Computed values

- Si$_{3}$Ge$_{2}$Sn in P3m1: PBE lattice parameter a 4.063 Å, lattice parameter c 10.02 Å, D$_{calc}$ 4.034 g/cc, mean nearest-neighbour distance 2.456 Å, shortest Ge–neighbor distance in the first coordination shell 2.411 Å, longest Ge–X distance (X = first-shell neighbor) 2.575 Å
- GaB$_{2}$AsSb$_{2}$ in Imm2: PET-OMat-S (machine-learned potential) lowest q = 0 optical phonon frequency ν$_{opt}$ (minus sign if imaginary) 88.92 cm^-1
- Cd8Se5Te3 in P3m1: PBEsol lattice parameter a 4.414 Å, lattice parameter c 28.84 Å, D$_{calc}$ 5.722 g/cc, mean nearest-neighbour distance 2.677 Å, shortest Te–neighbor distance in the first coordination shell 2.766 Å, longest Te–X distance (X = first-shell neighbor) 2.815 Å
- TiHfCN in P4/mmm, -1.6% uniaxial strain along [001]: r²SCAN (remark: without LO-TO splitting) ω$_{max}$(Γ) 636 cm^-1
- GaAl2Sb2As in Imm2, +1.5% biaxial strain in the (001) plane, other dimensions held: r²SCAN calculated band gap 0.8 eV
- GeSiO$_{4}$ in P321, -0.8% biaxial strain in the (0001) plane: PBE effective mass of electrons 0.57 m_0
- Sr$_{2}$OI$_{2}$ in Ibam, +0.5% biaxial strain in the (100) plane: HSE06@PBE calculated E$_{g}$^dir 4.378 eV
- TiSi in F-43m, at 12 GPa: r²SCAN (remark: without LO-TO splitting) ω$_{max}$(Γ) 389 cm^-1
- In$_{6}$AlN$_{7}$ in C2/m: SevenNet-l3i5 (machine-learned potential) ΔE$_{f}$ 0.1 eV per atom
- Al2PN in P-4m2, on the lattice of Ga2PN: LAK calculated band gap 0.3 eV
- Ti$_{2}$VMoN$_{4}$ in Cm, +3.6% biaxial strain in the (010) plane: PBE atomic volume 10 A^3/atom
- Ni$_{7}$Si$_{4}$ in P-6m2: MACE-MPA-0 (machine-learned potential) (remark: without LO-TO splitting) ω$_{max}$(Γ) 399 cm^-1
- ZnGd in Pm-3m: SevenNet-0 (machine-learned potential) atomic volume 24 A^3/atom [experiment: volume 23.68 Å³/atom (diffraction)]
- SiO2 in Fd-3m, +2.4% uniaxial strain along [001], other dimensions held: PBE calculated E$_{g}$^dir 5.239 eV [experiment: unstrained SiO2 (P42/mnm): optical gap 8.75 eV (single crystal, 290 K, optical absorption threshold)]
- GaAl$_{7}$N$_{8}$ in P3m1, -0.75% biaxial strain in the (0001) plane: SevenNet-l3i5 (machine-learned potential) E$_{strained}$ − E$_{unstrained}$ 1.670 meV/atom, mean biaxial stress (tension positive) -3.359 GPa
- Cs$_{2}$YAgF$_{6}$ in Fm-3m: PBE low-frequency dielectric constant 14
- CoNi2Al3 in P4/mmm, +1% biaxial strain in the (001) plane: EAM (force field) atomic volume 12 A^3/atom
- ScGaAl$_{2}$O$_{6}$ in R3: MACE-MPA-0 (machine-learned potential) lowest q = 0 optical phonon frequency ν$_{opt}$ (minus sign if imaginary) 183.8 cm^-1
- In$_{5}$P$_{3}$As$_{2}$ in R3m, -1.2% biaxial strain in the (0001) plane: PET-OMat-S (machine-learned potential) atomic volume 27 A^3/atom
- Cu3Au-type Ag$_{3}$Au: BLYP density of states within about 0.2 eV of the Fermi energy 0.292 states/eV per atom
- Ru$_{3}$Ir$_{2}$Co in P-3m1, +1.5% uniaxial strain along [0001]: PBE magnetic moment 0.2 Bohr magnetons per atom
- HfTi$_{3}$Si$_{4}$ in Pmn2$_{1}$, Pmn21 order with 20% unlike pairs: PBE ΔE$_{f}$ -0.8 eV per atom
- copper (Cu): PBE C$_{44}$ 79.13 GPa, VRH Poisson's ratio 0.338, longitudinal acoustic velocity (polycrystalline average) 4.855 km/s, transverse wave speed c$_{T}$ in a polycrystalline solid 2.405 km/s, Debye temperature from elastic constants 351.1 K [experiment: C44 75.6 GPa (single crystal, 300 K, ultrasonic pulse-echo), Poisson's ratio 0.35 (fcc, 293 K), longitudinal speed of sound 5.01 km/s (approximate), transverse speed of sound 2320 m/s, or 2.32 km/s (A1 (fcc)), Debye temperature 315 K (fcc, 298 K)]
- ZrTiSn2 in Pmn21, -0.75% biaxial strain in the (010) plane: r²SCAN longest Zr–X distance (X = first-shell neighbor) 3.266 Å, lattice strain perpendicular to the (010) planes 1.007 %
- TaTiW$_{2}$ in Pmmm: WC atomic volume 16 A^3/atom
- TiRuIrAl in P4mm: PET-MAD-S 1.6 (machine-learned potential) ΔE$_{f}$ -1.0 eV per atom
- Cu$_{2}$InGaO$_{4}$ in Pnnm: PBE atomic volume 13 A^3/atom
- trigonal InGaAl2N4 in P3m1: PET-MAD-S 1.6 (machine-learned potential) atomic volume 12 A^3/atom
- LuBr2 in Fm-3m: PBE ΔE$_{f}$ -1.5 eV per atom
- WMoGe2Si2 in Amm2, +1% biaxial strain in the (001) plane: PBE E$_{strained}$ − E$_{unstrained}$ 3.715 meV/atom, mean biaxial stress (tension positive) 4.136 GPa
- ZrPt$_{2}$Se$_{6}$ in P-3m1, -1% uniaxial strain along [1-100]: PBE+D3(BJ) density of states within about 0.2 eV of the Fermi energy 0.147 states/eV per atom, E$_{strained}$ − E$_{unstrained}$ 0.802 meV/atom, uniaxial stress (tension positive) -1.202 GPa
- SrPd$_{2}$As$_{2}$ in I4/mmm, at 8 GPa: TPSS calculated band gap 0.0 eV [experiment: SrPd2As2 (ThCr2Si2 type, collapsed tetragonal, I4/mmm) at ambient pressure: band gap 0 eV (a metal, no gap)]